Within vdW-DF-cx, HfPtSi (#216) (biaxially strained by +1.5% in the (111) plane) is found to have a volume of 19 Å³/atom. When unstrained HfPtSi (Pnma) is measured, the volume is 15.91 Å³/atom (diffraction).
Within DFT (r2SCAN), SrMg₂N₂ (#164) (biaxially strained by +1.6% in the (0001) plane) is found to have a volume of 15 Å³/atom.
Within DFT (PBE), D022 NbAl3 (I4/mmm) is found to have a volume of 16 Å³/atom.
Within RPBE, AlCu (#187) is found to have a volume of 14 Å³/atom. In the lab, AlCu (C2/m) shows a volume of 14.03 Å³/atom (diffraction).